Relaxed structures from a DFT study of Bi on Mg's site in MgAl2O4 (Fd-3m)

They can include metastable forms and reference structures, such as a clean host or a free molecule. Learned potentials proposed many of the starting structures, and made any amorphous part.

A periodic cell (Al24BiMg11O48, charge -1), relaxed in HSE06 with forces of up to 0.18 eV/Å left:
84
Lattice="-8.0847 -4.0424 4.0424 -4.0424 4.0424 8.0847 -4.0424 8.0847 -4.0424" pbc="T T T"
Al -4.075 5.997 -1.979
O -6.022 6.121 -1.865
O -4.374 7.827 -1.752
O -4.179 6.129 -0.053
Al -2.022 2.047 -0.011
Al -8.008 3.996 -0.03
Al -6.082 6.055 0.018
O -6.02 7.937 -0.046
O -3.936 1.909 0.124
O -6.142 4.148 0.106
O -8.002 5.923 0.14
Mg -7.038 1.024 1.016
Mg -7.089 9.12 0.996
Bi -10.862 4.78 1.26
O -3.975 0.1 1.932
O -10.228 1.83 1.894
O -2.155 1.9 1.928
O -7.868 4.144 1.912
O -6.153 5.962 1.922
Al -4.04 2.027 2.03
Al -6.032 4.048 2.025
O -8.211 -0.057 2.056
Al -2.111 -0.029 2.062
O -5.928 2.143 2.129
O -4.141 3.939 2.138
Al -8.031 6.095 2.055
O -9.874 6.415 2.249
O -8.147 8.047 2.158
Mg -9.185 3.119 2.937
Mg -5.046 7.073 3.048
Mg -5.1 -1.032 3.075
O -8.334 -1.729 3.789
O -10.067 -0.057 3.911
O -4.156 2.149 3.928
O -5.931 3.947 3.932
Al -8.118 0.052 4.005
Al -6.077 2.054 4.03
Al -4.031 4.047 4.04
O -8.164 6.191 3.958
O -9.964 8.047 3.975
Al -8.081 8.114 4.042
O -7.995 1.966 4.127
Al -12.152 3.996 4.115
O -11.983 5.923 4.12
Al -10.067 6.095 4.092
O -6.184 8.183 4.126
O -6.175 0.17 4.153
O -7.952 10.033 4.17
O -10.21 4.144 4.254
Mg -7.082 5.029 5.04
Mg -11.127 9.12 5.033
Mg -11.107 1.024 5.084
O -7.969 0.17 5.948
O -3.903 4.152 5.925
O -7.997 8.184 5.938
O -6.167 1.982 5.956
Al -8.093 2.054 6.045
O -12.016 4.149 5.981
O -10.201 5.962 5.969
Al -12.105 6.055 6.041
Al -6.041 0.114 6.081
Al -10.097 4.048 6.091
O -13.987 6.12 6.1
O -6.003 6.183 6.119
O -12.168 7.937 6.102
Al -6.07 8.07 6.053
O -9.993 2.143 6.194
O -8.191 3.947 6.192
Mg -9.048 -1.032 7.023
Mg -5.018 3.094 7.104
Mg -9.074 7.073 7.077
O -13.875 7.826 7.749
O -12.175 6.129 7.944
O -8.194 2.148 7.966
O -9.984 3.938 7.982
Al -14.102 5.997 8.047
O -10.19 0.1 8.148
Al -10.092 2.027 8.082
Al -8.083 4.047 8.091
O -11.998 1.909 8.187
O -6.197 4.152 8.22
Al -10.061 -0.029 10.012
O -10.194 1.901 9.968
Al -12.133 2.047 10.101

A periodic cell (Al24BiMg11O48, charge +3), relaxed in DD-RSH-CAM with forces of up to 0.13 eV/Å left:
84
Lattice="-8.0847 -4.0424 4.0424 -4.0424 4.0424 8.0847 -4.0424 8.0847 -4.0424" pbc="T T T"
Al -4.042 5.947 -2.017
O -5.923 6.19 -1.92
O -9.996 3.926 -0.107
O -4.136 6.198 -0.142
O -5.926 7.977 -0.138
Al -2.126 2.019 -0.006
Al -7.977 4.04 -0.008
Al -6.04 6.071 -0.015
O -3.95 1.896 0.12
O -6.146 4.169 0.106
O -7.978 5.947 0.112
Mg -7.072 1.009 1.014
Bi -11.115 5.057 1.007
Mg -7.074 9.096 1.002
O -3.946 0.12 1.897
O -10.224 1.904 1.898
O -2.111 1.89 1.891
O -7.982 4.177 1.887
O -6.142 5.953 1.886
Al -2.12 -0.007 2.02
Al -4.059 2.028 2.025
Al -6.037 4.037 2.021
Al -7.973 6.071 2.019
O -8.192 -0.138 2.15
O -5.957 2.142 2.134
O -12.23 3.926 2.126
O -4.147 3.92 2.122
O -9.991 6.177 2.131
O -8.213 7.952 2.125
Mg -5.047 -0.99 3.007
Mg -9.077 3.031 3.045
Mg -5.035 7.057 3.029
O -8.198 -1.909 3.924
O -9.973 -0.138 3.93
O -4.156 2.134 3.924
O -5.941 3.941 3.917
O -8.219 6.162 3.903
O -9.997 7.952 3.909
Al -8.089 0.106 4.033
Al -6.055 2.045 4.028
Al -4.047 4.033 4.017
Al -8.09 8.057 4.033
Al -12.131 4.04 4.146
O -10.236 4.177 4.14
O -12.01 5.947 4.145
Al -10.104 6.071 4.15
O -6.19 0.097 4.164
O -7.963 1.933 4.16
O -6.178 8.152 4.158
O -7.959 9.987 4.163
Mg -11.121 9.096 5.048
Mg -11.109 1.009 5.05
Mg -7.072 5.044 5.05
O -7.958 0.096 5.932
O -6.186 1.931 5.937
O -7.964 8.152 5.945
O -12.016 4.169 5.976
O -3.913 4.163 5.966
O -10.236 5.954 5.98
Al -6.059 0.107 6.063
Al -8.095 2.045 6.068
Al -10.101 4.037 6.085
Al -12.137 6.071 6.082
Al -6.053 8.054 6.07
O -9.989 2.142 6.165
O -8.206 3.941 6.181
O -14.043 6.19 6.199
O -5.926 6.157 6.196
O -12.26 7.977 6.196
Mg -9.115 -0.99 7.075
Mg -5.067 3.02 7.055
Mg -9.094 7.057 7.087
O -8.199 2.134 7.966
O -10 3.92 7.976
O -12.264 6.198 7.986
Al -10.098 2.028 8.063
Al -8.105 4.033 8.076
Al -14.14 5.947 8.08
O -10.225 0.12 8.177
O -12.003 1.896 8.172
O -6.157 4.163 8.209
Al -10.103 -0.007 10.002
O -10.232 1.89 10.011
Al -12.129 2.019 9.996

A periodic cell (Al24BiMg11O48, charge +2, net moment 1 μB), relaxed in DD-RSH-CAM with forces of up to 0.11 eV/Å left:
84
Lattice="-8.0847 -4.0424 4.0424 -4.0424 4.0424 8.0847 -4.0424 8.0847 -4.0424" pbc="T T T"
Al -4.055 5.977 -2.008
O -5.952 6.172 -1.904
O -9.942 3.876 -0.167
O -4.156 6.175 -0.116
O -5.952 7.963 -0.114
Al -2.106 2.032 -0.017
Al -7.999 4.027 -0.016
Al -6.057 6.062 -0.003
O -3.945 1.9 0.116
O -6.158 4.157 0.113
O -7.985 5.94 0.119
Mg -7.064 1.009 1.005
Bi -11.113 5.056 1.009
Mg -7.075 9.097 1.004
O -3.943 0.118 1.898
O -10.227 1.92 1.895
O -2.119 1.895 1.894
O -7.983 4.168 1.893
O -6.156 5.946 1.9
Al -2.103 -0.015 2.031
Al -4.053 2.027 2.024
Al -6.05 4.034 2.025
Al -7.997 6.077 2.033
O -8.202 -0.111 2.128
O -5.953 2.136 2.135
O -4.152 3.92 2.13
O -8.193 7.975 2.139
O -12.29 3.876 2.18
O -9.937 6.229 2.185
Mg -5.046 -0.998 3.014
Mg -9.08 3.025 3.043
Mg -5.043 7.065 3.029
O -8.248 -1.858 3.874
O -9.995 -0.111 3.92
O -4.156 2.133 3.925
O -5.945 3.932 3.923
O -8.195 6.178 3.928
O -9.984 7.975 3.93
Al -8.097 0.083 4.026
Al -6.056 2.032 4.031
Al -4.048 4.034 4.027
Al -8.083 8.078 4.04
Al -12.139 4.027 4.123
O -10.229 4.168 4.14
O -12.003 5.94 4.137
Al -10.09 6.077 4.125
O -6.186 0.098 4.163
O -7.963 1.923 4.159
O -6.175 8.175 4.154
O -7.959 10.004 4.163
Mg -11.119 9.097 5.047
Mg -11.117 1.009 5.058
Mg -7.072 5.044 5.05
O -7.96 0.098 5.937
O -6.182 1.923 5.94
O -7.968 8.175 5.947
O -12.009 4.157 5.965
O -3.917 4.163 5.96
O -10.222 5.946 5.966
Al -6.049 0.084 6.073
Al -8.091 2.032 6.067
Al -10.098 4.034 6.073
Al -12.126 6.062 6.065
Al -6.061 8.078 6.062
O -9.987 2.136 6.169
O -8.2 3.932 6.178
O -14.026 6.172 6.171
O -5.949 6.177 6.173
O -12.237 7.963 6.17
Mg -9.109 -0.998 7.077
Mg -5.065 3.024 7.058
Mg -9.094 7.065 7.079
O -8.197 2.133 7.966
O -9.992 3.92 7.97
O -12.238 6.175 7.966
Al -10.099 2.027 8.07
Al -8.096 4.034 8.075
Al -14.131 5.977 8.068
O -10.224 0.118 8.18
O -12.007 1.9 8.177
O -6.163 4.163 8.206
Al -10.092 -0.015 10.019
O -10.229 1.895 10.004
Al -12.139 2.032 10.017

A periodic cell (Al24BiMg11O48, charge +1), relaxed in DD-RSH-CAM:
84
Lattice="-8.0847 -4.0424 4.0424 -4.0424 4.0424 8.0847 -4.0424 8.0847 -4.0424" pbc="T T T"
Al -4.065 6.008 -1.991
O -5.98 6.155 -1.881
O -9.885 3.836 -0.222
O -4.171 6.154 -0.082
O -5.978 7.953 -0.082
Al -2.082 2.052 -0.023
Al -8.013 4.015 -0.023
Al -6.069 6.057 0.014
O -3.938 1.91 0.117
O -6.162 4.149 0.126
O -7.988 5.937 0.131
Mg -7.048 1.013 1.002
Bi -11.108 5.052 1.015
Mg -7.075 9.105 1.008
O -3.939 0.122 1.905
O -10.226 1.939 1.896
O -2.12 1.904 1.902
O -7.979 4.162 1.905
O -6.163 5.942 1.919
Al -10.105 0.019 2.017
Al -4.042 2.03 2.027
Al -6.057 4.036 2.033
O -8.207 -0.077 2.11
Al -2.086 -0.021 2.051
O -5.946 2.136 2.143
O -4.152 3.923 2.142
Al -8.015 6.089 2.054
O -12.345 3.834 2.238
O -9.885 6.283 2.236
O -8.166 8.005 2.157
Mg -5.04 -1.001 3.027
Mg -9.079 3.024 3.044
Mg -5.048 7.079 3.034
O -8.288 -1.804 3.834
O -10.013 -0.077 3.916
O -4.153 2.138 3.931
O -5.942 3.929 3.933
Al -8.101 0.069 4.021
Al -6.052 2.027 4.041
Al -4.043 4.042 4.04
O -8.165 6.197 3.958
O -9.966 8.005 3.957
Al -12.146 4.015 4.11
O -10.217 4.162 4.143
O -11.991 5.937 4.134
Al -10.069 6.089 4.108
Al -8.072 8.101 4.051
O -6.177 0.105 4.167
O -7.958 1.922 4.164
O -6.169 8.202 4.157
O -7.954 10.024 4.168
Mg -11.114 9.105 5.048
Mg -11.12 1.013 5.074
Mg -7.067 5.047 5.055
O -7.955 0.104 5.946
O -6.173 1.923 5.949
O -11.997 4.15 5.96
O -3.914 4.168 5.96
O -10.203 5.943 5.96
O -7.966 8.202 5.953
Al -6.031 0.069 6.092
Al -8.082 2.027 6.07
Al -10.09 4.036 6.065
Al -12.109 6.057 6.054
O -14.004 6.156 6.142
O -12.205 7.952 6.144
O -9.979 2.136 6.176
O -8.19 3.929 6.18
O -5.967 6.2 6.155
Mg -9.096 -1.001 7.082
Mg -5.056 3.033 7.067
Mg -9.089 7.079 7.074
O -8.192 2.138 7.97
O -9.98 3.923 7.97
O -12.205 6.155 7.951
Al -10.095 2.03 8.08
Al -8.083 4.042 8.079
Al -14.114 6.008 8.058
O -10.217 0.122 8.184
O -12.005 1.91 8.184
O -6.163 4.168 8.208
Al -10.072 -0.021 10.037
O -10.22 1.904 10.002
Al -12.145 2.052 10.041

A periodic cell (Al24BiMg11O48, net moment 1 μB), relaxed in DD-RSH-CAM with forces of up to 0.11 eV/Å left:
84
Lattice="-8.0847 -4.0424 4.0424 -4.0424 4.0424 8.0847 -4.0424 8.0847 -4.0424" pbc="T T T"
Al -4.081 6 -1.983
O -6.008 6.133 -1.868
O -9.852 3.803 -0.304
O -4.181 6.141 -0.068
O -6.007 7.939 -0.061
Al -2.035 2.046 -0.013
Al -8.009 4.004 -0.039
Al -6.081 6.055 0.016
O -3.931 1.91 0.12
O -6.16 4.15 0.118
O -7.999 5.929 0.138
Mg -7.046 1.014 1.008
Mg -7.085 9.116 0.998
Bi -10.931 4.857 1.192
O -3.959 0.114 1.915
O -10.23 1.893 1.892
O -2.147 1.901 1.917
O -7.935 4.161 1.904
O -6.162 5.95 1.919
Al -10.104 0.009 2.019
Al -4.044 2.032 2.025
Al -6.055 4.041 2.029
O -8.208 -0.069 2.091
Al -2.106 -0.026 2.055
O -5.941 2.143 2.134
O -4.156 3.933 2.14
Al -8.016 6.105 2.058
O -8.151 8.034 2.165
O -12.426 3.803 2.27
O -9.869 6.373 2.253
Mg -5.073 -1.015 3.047
Mg -9.12 3.058 3.002
Mg -5.046 7.076 3.041
O -8.3 -1.779 3.823
O -10.032 -0.069 3.915
O -4.159 2.148 3.924
O -5.943 3.936 3.929
Al -8.101 0.039 4.021
Al -6.066 2.038 4.034
Al -4.042 4.047 4.038
O -8.162 6.202 3.96
O -9.957 8.034 3.972
Al -8.073 8.113 4.05
O -7.973 1.934 4.149
Al -12.162 4.004 4.114
O -11.984 5.929 4.123
Al -10.065 6.106 4.106
O -6.174 8.198 4.145
O -6.17 0.143 4.164
O -10.219 4.161 4.188
O -7.95 10.033 4.173
Mg -11.125 9.116 5.037
Mg -11.115 1.014 5.076
Mg -7.069 5.045 5.053
O -3.908 4.157 5.934
O -7.977 8.198 5.948
O -7.958 0.143 5.952
O -6.171 1.953 5.951
O -12.005 4.15 5.963
O -10.203 5.951 5.96
Al -12.106 6.055 6.042
Al -6.034 0.097 6.089
Al -8.088 2.038 6.057
Al -10.093 4.041 6.067
O -13.99 6.133 6.114
O -5.98 6.197 6.143
O -12.183 7.939 6.116
O -9.988 2.143 6.181
O -8.194 3.936 6.18
Mg -9.076 -1.015 7.049
Mg -5.04 3.066 7.083
Mg -9.081 7.076 7.077
O -12.19 6.141 7.942
O -8.198 2.148 7.963
O -9.983 3.933 7.967
Al -14.105 6 8.042
Al -10.098 2.032 8.078
Al -8.084 4.047 8.08
O -10.207 0.114 8.163
O -12.003 1.91 8.191
O -6.188 4.157 8.214
Al -10.067 -0.026 10.017
O -10.206 1.901 9.976
Al -12.136 2.046 10.088

A periodic cell (Al24BiMg11O48, charge -1), relaxed in DD-RSH-CAM:
84
Lattice="-8.0847 -4.0424 4.0424 -4.0424 4.0424 8.0847 -4.0424 8.0847 -4.0424" pbc="T T T"
Al -4.078 5.999 -1.98
O -6.02 6.124 -1.861
O -4.373 7.822 -1.747
O -4.183 6.133 -0.054
Al -2.028 2.052 -0.017
Al -8.006 3.996 -0.032
Al -6.081 6.055 0.019
O -6.019 7.934 -0.047
O -3.935 1.907 0.125
O -6.146 4.152 0.109
O -7.997 5.921 0.146
Mg -7.039 1.024 1.012
Mg -7.086 9.118 0.998
Bi -10.852 4.777 1.27
O -3.964 0.103 1.928
O -10.233 1.827 1.889
O -2.16 1.899 1.923
O -7.862 4.148 1.91
O -6.156 5.959 1.92
Al -4.04 2.026 2.03
Al -6.034 4.045 2.027
O -8.216 -0.055 2.054
Al -2.104 -0.028 2.061
O -5.925 2.143 2.132
O -4.147 3.934 2.143
Al -8.025 6.099 2.06
O -8.146 8.046 2.164
O -9.859 6.414 2.263
Mg -9.185 3.12 2.937
Mg -5.047 7.076 3.048
Mg -5.097 -1.033 3.071
O -8.354 -1.718 3.769
O -10.068 -0.055 3.906
O -4.158 2.15 3.925
O -5.929 3.939 3.929
Al -8.12 0.05 4.002
Al -6.076 2.048 4.03
Al -4.033 4.045 4.041
O -8.162 6.196 3.96
O -9.958 8.047 3.976
Al -8.08 8.117 4.043
O -7.99 1.957 4.133
Al -12.155 3.996 4.116
O -11.977 5.921 4.126
Al -10.062 6.099 4.098
O -6.187 8.193 4.126
O -6.177 0.169 4.158
O -7.951 10.032 4.172
O -10.213 4.148 4.261
Mg -7.081 5.029 5.041
Mg -11.124 9.118 5.036
Mg -11.111 1.024 5.084
O -7.965 0.169 5.945
O -3.903 4.156 5.921
O -7.996 8.193 5.935
Al -8.092 2.048 6.047
O -6.17 1.967 5.952
O -12.014 4.152 5.976
O -10.203 5.959 5.966
Al -12.104 6.055 6.041
Al -6.039 0.104 6.083
Al -10.096 4.045 6.088
O -13.983 6.124 6.102
O -6.008 6.195 6.114
O -12.169 7.934 6.104
Al -6.071 8.077 6.051
O -9.99 2.143 6.198
O -8.193 3.939 6.193
Mg -9.051 -1.033 7.025
Mg -5.022 3.092 7.101
Mg -9.075 7.076 7.075
O -13.869 7.822 7.749
O -12.177 6.133 7.94
O -8.198 2.15 7.965
O -9.98 3.934 7.975
Al -14.102 5.999 8.044
Al -10.093 2.026 8.082
Al -8.082 4.045 8.089
O -10.195 0.103 8.158
O -11.998 1.907 8.188
O -6.202 4.156 8.22
Al -10.062 -0.028 10.019
O -10.2 1.899 9.962
Al -12.139 2.052 10.094
